Calculated properties

Q: What does MACE-MPA-0 (machine-learned potential) give for tetragonal Sr2PtCoSi2 (P-4m2, no. 115) (+0.8% (001) biaxial strain) (remark: doubtful: it relaxed to a cell whose proportions differ from the given one's by over 8%)?
A: The strain energy E_s is 0.520 meV per atom and the average of the two in-plane principal stresses (tension taken as positive) is 0.427 GPa.

Q: What does SevenNet-0 (machine-learned potential) give for tetragonal Hf4NiGa (P4/mcc, no. 124)?
A: The volume is 18.9 Å^3/atom.

Task: estimate the optPBE-vdW result for B4NP2As (P3m1).
Answer: heat of formation -0.12 eV atom⁻¹

Q: What does TASK give for rhombohedral Na4CdAs2 (R-3m, no. 166) (biaxially strained by +2.4% in the (0001) plane, cell otherwise fixed)?
A: The average electron effective mass is 0.26 mₑ.

Task: estimate the GW (G0W0@r2SCAN) result for Sn2TiPbO6 (P4mm).
Answer: calculated E_g 1.86 eV

Q: What does AM05 give for hexagonal ZrCo2Sb (P63/mmc, no. 194)?
A: The calculated E_g is 0.00 eV.

Q: What does PET-OMat-S (machine-learned potential) give for tetragonal La2Ag3Al4Ge (P-4m2, no. 115)?
A: The Voigt–Reuss–Hill shear modulus is 21.58 GPa, the Young's modulus (Voigt–Reuss–Hill average) is 59.10 GPa, the elastic stiffness coefficient c11 is 117.1 GPa, the elastic stiffness coefficient c12 is 42.43 GPa, the elastic stiffness coefficient c13 is 64.22 GPa and the elastic stiffness coefficient c33 is 101.6 GPa.

Q: What does HSE give for MgAgAlSe3 (Cm) (-2% uniaxial strain along [010])?
A: The lattice parameter a is 13.82 Å, the b lattice parameter is 3.981 Å, the c-axis length is 6.100 Å, the ρ is 4.363 g/cm3, the average nearest-neighbor distance is 2.448 Å and the shortest Mg nearest-neighbour distance is 2.529 Å.

Task: estimate the GGA-PBEsol result for tetragonal Mg2Ge (P4/nmm, no. 129).
Answer: mean density of states in a window of roughly ±0.2 eV centred on E_F 0.288 states/eV per atom and ΔE relative to Fm-3m 75.84 meV per atom

Q: What does HSE12 give for rhombohedral LaCdPS (R-3m, no. 166)?
A: The calculated E_g is 1.57 eV.

Task: estimate the HSE result for orthorhombic Lu2Cu2SrPbS6 (Amm2, no. 38) (uniaxial strain ∥ [100]: +1.5%, transverse dimensions constant).
Answer: average nearest-neighbor distance 2.509 Å, shortest Sr nearest-neighbour distance 2.981 Å and longest Sr bond length in the first coordination shell 3.092 Å

Task: estimate the GGA-PBEsol result for rhombohedral CuScSeTe (R3m, no. 160) (-3% uniaxial deformation along [11-20]).
Answer: volume 26.1 Å^3/atom

Q: What does SCAN give for orthorhombic ScTiNO2 (Imma, no. 74)?
A: The volume is 10.7 Å^3/atom.

Q: What does r²SCAN give for rhombohedral ordered In0.8Ga0.2Sb (R-3m, no. 166)?
A: The ρ is 6.919 g/cm3, the average nearest-neighbor distance is 2.988 Å, the lattice parameter a is 4.270 Å, the c-axis length is 51.87 Å and the mean bond length between the Sb site and its 6 nearest neighbours is 3.013 Å.

Experimentally, unstrained CoSn2 (I4/mcm) has a volume of 18.42 Å³/atom (diffraction).
Task: estimate the GGA-PBEsol result for tetragonal CoSn2 (I4/mcm, no. 140) (-1.5% uniaxial deformation along [001]).
Answer: volume 17.6 Å^3/atom

Task: estimate the GGA-PBEsol result for Hg3STe2 (C2) (C2 order with 48% unlike pairs).
Answer: volume 28.1 Å^3/atom